r2SCAN gives AgTbTe$_2$ in P-42$_1$m (remark: 4f moments left out) a net spin moment of 0.00 μB per atom. r2SCAN gives the TaHfB$_2$(001) surface in Amm2 a γ$_{surf}$ of 2.84 J/m^2. r2SCAN gives Pt$_8$Ho in I4/mmm an elongation of the equilibrium crystal shape of 1.01, a flatness of the Wulff construction of 1, a fraction of the Wulff shape covered by the predominant {hkl} family of 51 %, a surface energy weighted by Wulff facet area fractions of 1.71 J/m^2, an E$_{form}$ (5 nm NP) of -0.265 eV atom⁻¹ and a Wulff shape sphericity Ψ of 0.94. r²SCANh gives Zr$_7$CrPb$_8$O$_{24}$ in Pm-3m a maximum atomic magnetic moment μ$_{max}$ of 1.73 Bohr magnetons and a magnetisation μ$_{0M}$ of 0.04 T. r²SCAN+U+rVV10, without spin-orbit coupling, averaged at 300 K, over all directions predicts that Mo$_2$MgO$_4$ in Fd-3m has a mean hole effective mass m$_h$* of 2.47 mₑ. r²SCAN+U, scaled to measurement predicts that CdKI$_3$ in Pnma (ion: Mn2+) has a Mn²⁺ luminescence energy from r2SCAN+U of 1.859 eV. HSE06 gives HfCuCsSe$_3$ in Cmcm a calculated smallest valence-to-conduction band separation at the same k-point of 1.15 eV and a calculated E$_g$ (with SOC) of 1.10 eV. In experiments on it, the band gap is 1.2 eV (powder, diffuse reflectance). r²SCAN+D4 gives tellurobismuthite (Bi$_2$Te$_3$) a mean atomic volume of 35.4 Å³/atom. Experimentally, Bi2Te3 (R-3m) has a volume of 33.87 Å³/atom (diffraction). r2SCAN gives CdIn2S4 in Fd-3m a mean atomic volume of 23.2 Å³/atom. Experimentally, it has a volume of 22.48 Å³/atom (diffraction). r²SCAN0 gives Hf$_7$Ba$_2$O$_{16}$ in R-3 an E$_{form}$ of -3.76 eV atom⁻¹. HSE06+D3 predicts that CdAlSbSe in R3m has a mean atomic volume of 27.8 Å³/atom. PBEsol gives Ni$_5$Si$_2$ in Cccm a theoretical density of 7.69 g/cm^3, an energy above the lowest-energy combination of other phases of 54 meV/atom and a DOS at E$_F$ of 0.52 per eV per atom. In experiments on Ni5Si2 (hexagonal, P321), the density is 7.58 g/cm³. r²SCAN, against HSE06's band edges gives Fe on Al's site in CuCdAlS3 in Cm an acceptor ionisation energy (E$_A$ − E$_V$) of 1.12 eV, a deepest defect energy level (above the VBM or below the CBM, whichever is closer) of 0.81 eV, a defect-related photoluminescence (PL) peak energy of 0.95 eV and a classical carrier capture barrier ΔE$_b$ of 1.31 eV. r²SCAN+rVV10 gives the (101) facet of bismutocolumbite (NbBiO$_4$) a γ$_{surf}$ of 0.90 J/m^2. r2SCAN gives Pt$_2$RhBa$_6$ in Pnnm a net spin moment of 0.00 μB per atom. r2SCAN gives RbPt4Si4 in I4/m a mean atomic volume of 18.4 Å³/atom.